Simulation summary

Rb2PtI6 (rubidium hexaiodoplatinate) (space group Fm-3m, cubic); r2SCAN meta-GGA; volume per atom 40.9 Å3/atom; vs measured: volume 39.20 Å³/atom (diffraction)
C6Ge2PbSi3 (space group P31m, trigonal); DFT (PBEsol); effective mass of electrons 0.40 m_e
B2 AgMg, (110) slab, 9.3 Å thick layer; DFT (PBEsol); density of states within about 0.2 eV of the Fermi energy 0.319 states/eV per atom
ClCsITl (space group P4mm, tetragonal); HSE06@PBE; theoretical E_g (direct) 3.063 eV
NaLaOSe (space group R3m); SevenNet-0+D3(BJ) (machine-learned potential) (remark: doubtful: the cell is unstable against strain in DFT); K_0 47 GPa
GaAlO3 (space group R-3); PBE+D3; E_f -2.46 eV/atom
HfSeTe (space group P3m1, trigonal), two-dimensional structure, 1-layer; PBE+D3(BJ); electronic density of states at the Fermi level N(E_F) 0.266 states/eV per atom
ZnS (zinc sulphide) (space group I-4m2, tetragonal), point defect Vac_Zn^0, 32-atom simulation cell, -1.2% equibiaxial strain parallel to (001); DFT (PBE); mean outward displacement of first-shell atoms from the defect site -0.050 Å; maximum host-atom displacement 0.079 Å
HfO4V (space group Pmn2_1, orthorhombic); DFT (PBE); largest single-site spin moment (m_max) 1.042 μB
Ba2SnPbO6, (100) film, about 9 Å thick, with Se for the outermost O; DFT (PBEsol) (remark: doubtful); work function φ 6.22 eV
Hf2Se5TeZr (space group P3m1, trigonal), point defect Sb_Te, 1 out of 4; r²SCAN+rVV10 (remark: doubtful: it includes the strain energy of another functional's geometry); substitutional energy 1.56 eV
AlAsInP (space group P3m1, trigonal), point defect Vac_As^0 (site 3 of 3), periodic cell with 36 atoms; r2SCAN meta-GGA (remark: doubtful); total magnetic moment per cell 0.334 μB; largest single-site spin moment (m_max) 0.029 μB
GaIn5Te6, two-dimensional structure; SevenNet-0 (machine-learned potential); E_f -0.35 eV/atom
pyrite-type platinum dibismuthide (space group Pa-3, cubic); DFT (PBE); density of states within about 0.4 eV of the Fermi energy 0.406 states/eV per atom
AsO7SbSi (space group P6_3, hexagonal); r2SCAN meta-GGA; volume per atom 13.8 Å3/atom
zinc-blende CdTe (space group F-43m), (110) surface, 6.9 Å film; revPBE; ionization potential 5.13 eV; vs measured: ionisation energy 5.78 eV ((110) face, photothreshold)